Computed values

HISS gives trigonal Mn2OsC6As6 (P-31m, No. 162) a highest spin magnetic moment among all atomic sites of 4.610 μB. r²SCAN gives tetragonal Mn2CoGa (P4mm, No. 99) (remark: doubtful: a reported test of magnetic order or of stability may not show what is said of it) a highest spin magnetic moment among all atomic sites of 3.431 μB. LDA gives triclinic CuGeF6 (P-1, No. 2) a highest spin magnetic moment among all atomic sites of 0.744 μB. When VMoO5 (P4/n) is measured, the ordered moment is 0.41 μB (for V, 2 K, neutron powder diffraction). HSE06+D3(BJ) gives VMoO5 (P4/n) a highest spin magnetic moment among all atomic sites of 0.750 μB. In the lab, TiFeO3 (R-3) shows an ordered moment of 4 μB (for Fe, approximate, neutron diffraction). HSE predicts that lithium niobate-type TiFeO3 has a highest spin magnetic moment among all atomic sites of 3.590 μB. HSE gives LaCoP (I41md) (on the lattice of LaRhP) a highest spin magnetic moment among all atomic sites of 1.690 μB. r2SCAN+rVV10 predicts that trigonal Mn8SeTe7 (P3m1, No. 156) (remark: not the ground state) has a highest spin magnetic moment among all atomic sites of 4.623 μB. Experimentally, RuBr3 (BiI3-type honeycomb, R-3) has an ordered moment of 0.74 μB (for Ru, 3 K, neutron powder diffraction). HSE predicts that monoclinic RuBr3 (C2/m, No. 12) has a highest spin magnetic moment among all atomic sites of 0.853 μB. PBEsol+U gives cubic VInF3 (Pm-3m, No. 221) a highest spin magnetic moment among all atomic sites of 2.461 μB. r2SCAN+rVV10 gives trigonal Cs2SrMnBr6 (P-3m1, No. 164) a highest spin magnetic moment among all atomic sites of 4.607 μB. PBEsol+SOC predicts that hexagonal PuCl3 (P63/m, No. 176) (+3% equibiaxial strain in (0001)) has a highest spin magnetic moment among all atomic sites of 4.649 μB and a largest orbital moment magnitude on any atom of 3.433 μB. HSE gives tetragonal Cs2RuClBr5 (I4mm, No. 107) a highest spin magnetic moment among all atomic sites of 1.557 μB. GGA-PBEsol predicts that K2MnCl4Br2 (I4/mmm) has a highest spin magnetic moment among all atomic sites of 2.820 μB. PBEsol+U predicts that orthorhombic MgNiO2 (Pmmm, No. 47) has a highest spin magnetic moment among all atomic sites of 1.713 μB. GGA-PBEsol predicts that cubic Rb2LiMoF6 (Fm-3m, No. 225) has a highest spin magnetic moment among all atomic sites of 1.891 μB. r²SCAN gives monoclinic FeCo3Pt2 (P2/m, No. 10) a highest spin magnetic moment among all atomic sites of 3.075 μB.